DFT results

Calculations on SnWSe4 (P2/m) (pressure: 1 GPa) with rev-vdW-DF2 yield a volume of 23.3 Å³ per atom.
Calculations on Ag2PdSn (Pm) (uniaxially strained by +1.6% along [100]) with DFT (PBE) yield a lattice constant a of 5.317 Å, a lattice constant b of 4.739 Å, a lattice constant c of 5.839 Å, a density of 9.953 g/cm³, a mean distance to the nearest neighbour of 2.832 Å and a shortest distance from Ag to its first shell of neighbours of 2.862 Å.
Calculations on Sn7C (Amm2) with MACE-MPA-0 (machine-learned potential) yield a volume of 30.3 Å³ per atom.
With r2SCAN meta-GGA, we obtain for Zr3CN (R-3) (biaxially strained by -3% in the (0001) plane) a calculated band gap of 0.00 eV.
Calculations on a sheet of HfSe2 (+1% biaxial strain in its plane) with DFT (PBEsol) yield a mean distance to the nearest neighbour of 2.687 Å, a height between the outermost atoms of 3.329 Å, a shortest distance from Se to its first shell of neighbours of 2.687 Å and a longest distance from Se to its first shell of neighbours of 2.687 Å.
With r2SCAN meta-GGA, we obtain for LiCo2GaO4 (C2/m) (+3% biaxial strain in the (001) plane, other dimensions held) (remark: doubtful) a density of states within about 0.2 eV of the Fermi level of 0.053 states/eV per atom.
With DFT (PBEsol), we obtain for Ga6P5As (P-4m2) a volume of 20.5 Å³ per atom.
Calculations on LaHg2 (P6/mmm) (-3% biaxial strain in the (0001) plane) with PET-OMat-S (machine-learned potential) yield a lowest optical phonon at the zone centre (negative if imaginary) of 32.40 cm⁻¹.
Calculations on ScCd4 (I4/m) with DFT (PBE) (remark: doubtful: it includes the strain energy of another functional's geometry) yield an energy of formation of -0.08 eV per atom.
With r2SCAN meta-GGA, we obtain for BaNi2Si2O7 (Cmcm) a net moment of 0.00 μB per atom.
Calculations on K2TaNbO6 (R3m) (biaxially strained by -4.5% in the (11-20) plane) with SevenNet-l3i5 (machine-learned potential) yield a volume of 12.6 Å³ per atom.
With DFT (PBEsol), we obtain for a two-dimensional (2D) nanosheet of Al6Se5S a calculated band gap of 1.98 eV.
Calculations on Cr3Ge (Cmmm) with DFT (PBEsol) yield a volume of 12.0 Å³ per atom.
With rev-vdW-DF2, we obtain for MgGeSn4O6 (P4mm) a volume of 16.9 Å³ per atom.
Calculations on TaMoN (P3m1) with PET-OMAD-S (machine-learned potential) yield an energy of formation of -0.65 eV per atom.
Calculations on YReIr2Si2 (Cmmm) with PET-OMat-S (machine-learned potential) yield a lowest optical phonon at the zone centre (negative if imaginary) of 45.87 cm⁻¹.
With SCAN, we obtain for GaAl3O6 (R32) (R32 order with 38% unlike pairs) (remark: doubtful: it includes the strain energy of another functional's geometry) an energy of formation of -3.08 eV per atom.
With PET-MAD-S 1.6 (machine-learned potential), we obtain for Ti2CSn MAX phase a volume of 15.0 Å³ per atom.
Calculations on wurtzite ZnS (P6_3mc) (B4-type starting model) with DFT (PBE) (remark: doubtful: it includes the strain energy of another functional's geometry) yield an energy relative to the P63mc (form 1) structure of 1.26 meV/atom.
With PBE+D3(BJ), we obtain for KLiO8Br2 (R-3m) (pressure: 5 GPa) a volume of 12.9 Å³ per atom.
Calculations on Li5InN2Te (P4/mmm) with PET-OMat-S (machine-learned potential) yield an elastic constant C44 of 19.60 GPa.
With DFT (PBEsol), we obtain for MgZnHf2O6 (R3) (biaxially strained by +1% in the (11-20) plane) an energy relative to the unstrained cell of 1.879 meV/atom and a mean in-plane stress, positive in tension of 2.872 GPa.
With PET-OMat-S (machine-learned potential), we obtain for B2 AuMn (Pm-3m) (remark: not the ground state) a bulk modulus of 104 GPa.
With HSE06 hybrid DFT, we obtain for W2MoSi6 (C222) (pressure: 10 GPa) a calculated smallest direct gap of 1.097 eV.
Calculations on ordered InSe0.5S0.5 (P6_3mc) (pressure: 4 GPa) with PET-OMat-S+D3(BJ) (machine-learned potential) (remark: without LO-TO splitting) yield a top optical phonon of 298 cm⁻¹.
With HSE06@PBE, we obtain for γ-Si3N4 (Fd-3m) ([001], [110] shear strain component = +5.4%) a calculated band gap of 3.95 eV. Experimentally, unstrained Si3N4 (cubic spinel, Fd-3m) has a band gap of 4.8 eV (powder, soft X-ray absorption and emission spectroscopy).
With DFT (PBEsol), we obtain for SnSi2Ge3 (Cc) a volume of 23.4 Å³ per atom.
Calculations on BiSbSeTe2 (R3m) (uniaxially strained by -2.4% along [0001]) with DFT-LDA yield an energy relative to the unstrained cell of 2.063 meV/atom and a uniaxial stress, positive in tension of -0.927 GPa.
Calculations on In2Al3BN6 (P3m1) (in the unit cell of Ga2Al3BN6) with DFT (PBE) yield a calculated smallest direct gap of 0.373 eV.
Calculations on Co5Pt3Pd2 (P2/m) (antiferromagnetic order between adjacent (010) planes) with DFT (PBEsol) yield a volume of 12.8 Å³ per atom.
Calculations on ordered Si0.5Ge0.5 (P3m1) (uniaxially strained by +3.6% along [11-20]) with DFT (PBE) yield a volume of 22.6 Å³ per atom.
Calculations on CrVO4 (Cmmm) with DFT (PBE) yield a volume of 9.8 Å³ per atom. Experiment gives CrVO4 (Cmcm) a volume of 11.38 Å³/atom (diffraction).